TaWMo2Si8 [Cmm2], (010) surface, 7.9 Å film by r2SCAN+rVV10 → calculated VBM–CBM gap 0.00 eV
θ-Al2O3, (100) surface plane, 11.6 Å thick film by hybrid DFT (HSE06) → calculated VBM–CBM gap 5.98 eV; vs observed: bulk Al2O3 (θ, C2/m): band gap = 7.4 eV
rhombohedral zinc mercury telluride ZnHgTe2 [R3m], (11-20) surface plane, 11.3 Å thick film by PBEsol+U → calculated VBM–CBM gap 0.82 eV
diamond cubic Si [Fd-3m], (111) surface plane, H-capped slab of thickness 15.7 Å by DFT (PBEsol) → calculated VBM–CBM gap 0.78 eV; vs observed: bulk Si (diamond, Fd-3m): band gap = 1.11 eV (298 K)
monoclinic intermetallic TaV [P2_1/m], (100) surface plane, 5.5 Å thick film by DFT (PBE) → calculated VBM–CBM gap 0.00 eV
Bi3SbSe2Te4 [Cm], sheet, 1 layer by PBEsol+D3(BJ) → calculated VBM–CBM gap 0.86 eV
trigonal intermetallic Pt2Ni [P-3m1], (0001) surface plane, 6.5 Å thick film by DFT (PBE) → calculated VBM–CBM gap 0.00 eV
tetragonal hafnium vanadium silicide HfVSi [P4/nmm], (100) surface plane, 5.4 Å thick film by DFT (r2SCAN) → calculated VBM–CBM gap 0.00 eV
NaH3SeO5 [Cc] by r2SCAN+D4 → calculated VBM–CBM gap 4.61 eV
FeB-type HfSi, (001) surface plane, 10.3 Å thick film by DFT-LDA → calculated VBM–CBM gap 0.00 eV
monoclinic MoSeTe7W3 [Pm] by hybrid DFT (HSE06) → calculated VBM–CBM gap 0.00 eV
tetragonal strontium hafnium zirconium oxide Sr2HfZrO6 [P4/mcc] by DFT (PBE) → calculated VBM–CBM gap 3.94 eV
rhombohedral GeSb2Se4 [R3m], 2D sheet, 1L by HSEsol → calculated VBM–CBM gap 0.26 eV
rhombohedral CSi3 [R3m], (11-20) surface plane, 8.2 Å thick film by DFT (r2SCAN) → calculated VBM–CBM gap 0.00 eV
trigonal Ga2SSe [P3m1] by GLLB-SC → calculated VBM–CBM gap 2.25 eV
orthorhombic As3Ga5P2 [Imm2] by HSE06@PBE → calculated VBM–CBM gap 1.72 eV; vs observed: GaAs0.6P0.4 (alloy, F-43m): band gap = 1.91 eV (300 K)